crystal; space group; case; functional; remark; result; experiment
Al7P3As2Sb2; R3m, No. 160; -; PBEsol; -; lowest optical phonon at the zone centre (negative if imaginary) 34.73 cm⁻¹; -
magnesium cadmium zinc oxide (MgCd2ZnO4); P3m1, No. 156; -; r²SCAN; -; mean electron effective mass 0.17 m_e; -
AlGaAsSb; R3m, No. 160; +1% uniaxial deformation along [0001]; HSE06@PBE; -; theoretical smallest direct gap 0.990 eV; -
Au-Cu-Sn compound AuCuSn2; Imm2, No. 44; -1% uniaxial deformation along [010]; optB88-vdW; -; "density of states within about 0.2 eV of the Fermi level 0.344 states/eV per atom; energy relative to the unstrained cell 0.654 meV/atom; uniaxial stress, positive in tension -1.015 GPa"; -
cobalt platinum silicide (CoPt3Si4); Pm, No. 6; -; PW91; -; theoretical band gap 0.0 eV; -
tetragonal copper monoiodide; -; -2% uniaxial deformation along [110]; PET-OMAD-S+D3(BJ) (machine-learned potential); without LO-TO splitting; highest zone-center phonon frequency 178 cm-1; unstrained CuI (zinc blende (gamma), F-43m): highest zone-centre phonon 133.3 cm⁻¹ (single crystal, 10 K, first-order Raman scattering)
tin zirconium titanium sulfide (SnZrTiS6); -; 2D sheet; HSE03; -; theoretical band gap 1.1 eV; -
HfZrO4; Cmmm; -; SevenNet-0 (machine-learned potential); -; energy relative to the Pc structure 10.38 meV/atom; -
indium gallium antimonide (In2GaSb3); I-4m2, No. 119; -; PBEsol; -; volume 33 Å³/atom; -
MgZn2Se3; P3m1; -; PBE; -; bulk modulus 53 GPa; -
CuSnO2; P4mm; -; PBE+D3(BJ); -; formation energy -0.8 eV/atom; -
Ti3MoSi4; Pmmm; -0.75% biaxial strain in the (010) plane; PBEsol; -; "lattice constant a 3.466 Å; lattice constant b 4.344 Å; lattice constant c 7.456 Å; density 5.206 g/cm³; mean distance to the nearest neighbour 2.541 Å; shortest distance from Si to its first shell of neighbours 2.535 Å"; -
thallium telluride (Tl2Te5); I4/m, No. 87; -; PBE; -; volume 38 Å³/atom; -
β-trigermanium tetranitride; P63/m, No. 176; (0001) in-plane biaxial strain of +2.4%, no out-of-plane cell relaxation; PBEsol; -; mean electron effective mass 0.21 m_e; -
barium titanium tin oxide (Ba3Ti2SnO9); Cmmm, No. 65; +2% equibiaxial strain in (001); PBE; -; "lattice constant a 5.885 Å; lattice constant b 17.66 Å; lattice constant c 4.041 Å; density 6.093 g/cm³; mean distance to the nearest neighbour 2.195 Å; shortest distance from O to its first shell of neighbours 2.018 Å"; -
β-cobalt monoaluminide; -; in the CoFe lattice; LDA (VWN); -; net magnetic moment 0.0 μB/atom; -
rock-salt ScBi; Fm-3m; +0.5% uniaxial strain along [111]; PBEsol; -; lowest optical phonon at the zone centre (negative if imaginary) 196.1 cm⁻¹; -
strontium hafnium tin oxide (Sr2HfSnO6); P4/mmm, No. 123; -; r²SCAN; -; theoretical band gap 3.5 eV; -
Zn5Se4Te; I-4m2, No. 119; +2% equibiaxial strain in (100); PBE; -; volume 25 Å³/atom; -
titanium germanide (Ti3Ge); Pm-3n, No. 223; -; r²SCAN+rVV10; -; density of states within about 0.2 eV of the Fermi level 1.437 states/eV per atom; -
magnesium osmium hydride (Mg2OsH6); Fm-3m, No. 225; -1% equibiaxial strain in (111); PW91; -; "energy relative to the unstrained cell 1.190 meV/atom; mean in-plane stress, positive in tension -1.781 GPa"; -
copper chromium disulfide; R3m, No. 160; +3% equibiaxial strain in (0001); PBEsol; -; volume 16 Å³/atom; unstrained CuCrS2 (R3m): volume 16.35 Å³/atom (diffraction)
SnGeSi14; P-42m, No. 111; +4.5% uniaxial deformation along [001]; PBEsol; -; "energy relative to the unstrained cell 15.01 meV/atom; uniaxial stress, positive in tension 5.281 GPa"; -
Cu3Au-type Pt3Mn; -; at 6 gigapascals; r²SCAN; -; "density of states within about 0.2 eV of the Fermi level 0.688 states/eV per atom; mean Fermi velocity 4.878 10⁵ m/s; spin polarisation near the Fermi level 22.34 %; largest spin moment on one atom 4.014 μB"; Pt3Mn (Cu3Au type, Pm-3m) at ambient pressure: ordered moment 3.6 μB (for Mn, 77 K, neutron diffraction and magnetization)
Sr2CsAsI2; P-6m2, No. 187; -; PBEsol; -; bulk modulus 23 GPa; -
cobalt zinc telluride (CoZnTe2); P-4m2, No. 115; -; PBEsol+U; -; theoretical band gap 1.3 eV; -
In5B2N7; R3m; -; PET-OMat-S (machine-learned potential); -; lowest optical phonon at the zone centre (negative if imaginary) -253.1 cm⁻¹; -
ytterbium(II) oxide; Fm-3m, No. 225; -; HSE06; -; theoretical smallest direct gap 0.631 eV; YbO (Fm-3m): band gap 0.25 eV (film, optical absorption)
Sn2GeSi5; Cm; +1% uniaxial strain along [100]; PBEsol; -; "energy relative to the unstrained cell 0.719 meV/atom; uniaxial stress, positive in tension 1.036 GPa"; -
zirconium tin platinum sulfide (Zr2SnPtS8); C2/m, No. 12; -; GFN1-xTB (tight binding); doubtful: the gap is so narrow that the bands may be inverted; hole mass (harmonic mean over directions) 0.775 m_e; -
rock-salt PbTe; Fm-3m; at 1 GPa; HSE06@PBE; -; theoretical smallest direct gap 0.938 eV; PbTe (rocksalt, Fm-3m) at ambient pressure: smallest direct gap 0.32 eV (300 K)
Sc3Al2GaN6; C2/m; -; r²SCAN; -; theoretical smallest direct gap 1.192 eV; -